Calculated properties

BaSrRu₂O₆ (P4/mmm)
functional: MACE-MPA-0 (machine-learned potential)
volume per atom: 13.0 A^3/atom

Hf₄SnGeSi₂O₁₆ (P4̄m2), -1.6% uniaxial strain along [001]
functional: GGA-PBEsol
cell parameter a: 6.677 Å
lattice constant c: 6.140 Å
calculated density: 7.385 g/cm3
average nearest-neighbor distance: 1.791 Å
shortest O–X distance (X in the first shell): 1.639 Å
maximum first-shell O–neighbour separation r_max: 2.350 Å

Pt₂Al₃ (P3̄m1), at 16 GPa
functional: MEAM (force field)
volume per atom: 15.0 A^3/atom

B11 TiCu
functional: r²SCAN
near-Fermi-level density of states (DOS, window half-width ≈ 0.2 eV): 0.588 states/eV per atom
average electron speed at the Fermi level: 3.850 10⁵ m/s

CrI₂ (P2₁), +4.5% biaxial strain in the (010) plane
functional: PBE+D3(BJ)
remark: doubtful
mh* (harmonic average over directions): 1.976 m0

TiAsCl (P3m1), +0.5% biaxial strain in the (0001) plane
functional: TASK
calculated band gap: 0.96 eV

CsTiICl₂ (P4/mmm), -2.25% uniaxial strain along [100]
functional: PET-OMat-S (machine-learned potential)
volume per atom: 31.5 A^3/atom

wurtzite CuCl (P63mc), +1.5% biaxial strain in the (0001) plane
functional: PET-OMat-S (machine-learned potential)
energy difference ΔE with respect to the unstrained lattice: 1.657 meV per atom
average of the two in-plane principal stresses (tension taken as positive): 0.967 GPa

Cu₂Ge₂Se₃Te (Pm)
functional: rev-vdW-DF2
calculated density: 6.492 g/cm3
average nearest-neighbor distance: 2.584 Å
cell parameter a: 3.886 Å
cell parameter along the b axis: 3.850 Å
lattice constant c: 10.89 Å
interaxial angle β in the conventional cell: 90.34 degrees

ThCo₂ (Fd3̄m)
functional: GGA-PBEsol
ΔEf: -0.24 eV/atom

GaAl₄P₅ (R3m), +3% biaxial strain in the (0001) plane
functional: GFN1-xTB (tight binding)
energy difference ΔE with respect to the unstrained lattice: 17.02 meV per atom
average of the two in-plane principal stresses (tension taken as positive): 4.012 GPa

SnGe₃SSe₃ (Pm), at 4 GPa
functional: rev-vdW-DF2
maximum first-shell Ge–neighbour separation r_max: 2.637 Å
volume change: -9.338 %

PtP2 (C2/c)
functional: PET-OMat-S (machine-learned potential)
remark: without LO-TO splitting
highest optical phonon frequency at Γ: 470 cm^-1

W₂Mo₂S₇Te (P3m1)
functional: PET-OMAD-S+D3(BJ) (machine-learned potential)
elastic modulus C44: 26.72 GPa
Poisson's ratio (Hill): 0.240

Ti₂W₃ (Fmmm), -0.75% biaxial strain in the (010) plane
functional: EAM (force field)
volume per atom: 16.4 A^3/atom

WTi3O8 (Cmmm)
functional: WC
calculated band gap: 0.00 eV

Ir₃Co₇ (P3m1), +1% biaxial strain in the (0001) plane
functional: GGA-PBEsol
volume per atom: 12.0 A^3/atom

W₂Se₃Te (P3m1)
functional: optB88-vdW
mh* (harmonic average over directions): 0.916 m0

TaCu (R3̄m), +2.25% biaxial strain in the (0001) plane, other dimensions held
functional: GGA-PBEsol
average nearest-neighbor distance: 2.805 Å
shortest Ta–X distance (X in the first shell): 2.805 Å
maximum first-shell Ta–neighbour separation r_max: 2.822 Å

B1 GaN
functional: GGA-PBE
static εr: 73.0
lab value: GaN (hexagonal, P63mc): static permittivity 9 (298 K)

SiC (P3m1), +1.2% biaxial strain in the (10-10) plane
functional: GGA-PBEsol
remark: without LO-TO splitting
highest optical phonon frequency at Γ: 900 cm^-1
lab value: unstrained SiC (3C (zinc blende), F-43m): highest zone-centre phonon 797.5 cm⁻¹ (292 K, FTIR reflectance)

A15-type V₃Ge, +3% uniaxial strain along [111]
functional: r²SCAN
cell parameter a: 4.755 Å
calculated density: 6.970 g/cm3
average nearest-neighbor distance: 2.447 Å
shortest V–X distance (X in the first shell): 2.379 Å
maximum first-shell V–neighbour separation r_max: 2.996 Å
average strain perpendicular to the loading direction: -1.031 %
lab value: unstrained V3Ge (beta-W type (A15), Pm-3n): a = 4.769 Å (X-ray diffraction)

PbZnS2 (P-4m2)
functional: r²SCAN
calculated density: 5.289 g/cm3
average nearest-neighbor distance: 2.489 Å
cell parameter a: 4.060 Å
lattice constant c: 6.413 Å
⟨dNN⟩ (Pb site, 4-fold coordination): 2.833 Å

SnGeSb₈Te₁₄ (P2/m)
functional: HSE06
remark: doubtful: the step to a band edge, which was taken from another method's bands, may not hold here
calculated band gap: 0.21 eV

HfTi₃Si₄ (Pmmm), +1% biaxial strain in the (010) plane
functional: GGA-PBE
near-Fermi-level density of states (DOS, window half-width ≈ 0.2 eV): 0.531 states/eV per atom

Ge₂BiAsTe₅ (P3m1), P3m1 order with 10% unlike pairs
functional: MACE-MPA-0 (machine-learned potential)
remark: doubtful: it includes the strain energy of another functional's geometry
E − E(P3m1 order, 20% unlike pairs): 12.25 meV per atom

BaSrAs₄O₁₂ (P2/m)
functional: HSE06@PBE
calculated band gap: 4.88 eV

Al4ZrC4 (P-3m1)
functional: r²SCAN
cell parameter a: 3.340 Å
lattice constant c: 21.99 Å
calculated density: 3.864 g/cm3
average nearest-neighbor distance: 2.041 Å
shortest C–X distance (X in the first shell): 1.916 Å
maximum first-shell C–neighbour separation r_max: 2.382 Å
lab value: a = 3.325, c = 21.972 Å (X-ray powder diffraction)

Al₂S₂Se, freestanding sheet
functional: GGA-PBEsol
conduction band minimum below the vacuum level: 3.59 eV

Cs₃ZnCl₅ (I4/mcm), -3% uniaxial strain along [110]
functional: GGA-PBEsol
cell parameter a: 8.996 Å
lattice constant c: 14.57 Å
calculated density: 3.615 g/cm3
average nearest-neighbor distance: 2.769 Å
shortest Zn–X distance (X in the first shell): 2.253 Å
maximum first-shell Zn–neighbour separation r_max: 2.257 Å
lab value: unstrained Cs3ZnCl5 (I4/mcm): a = 9.242, c = 14.493 Å (292 K, diffraction)

BAs (P6₃/mmc), +4.5% uniaxial strain along [11-20]
functional: r2SCAN+rVV10
remark: doubtful: the gap is so narrow that the bands may be crossed or inverted
calculated lowest direct band-gap energy E_dir: 0.177 eV
lab value: unstrained BAs (zinc blende, F-43m): smallest direct gap 4.12 eV (300 K, spectroscopic ellipsometry)

BN (Fmm2)
functional: LDA
volume per atom: 8.8 A^3/atom
lab value: BN (F-43m): volume 5.91 Å³/atom (diffraction)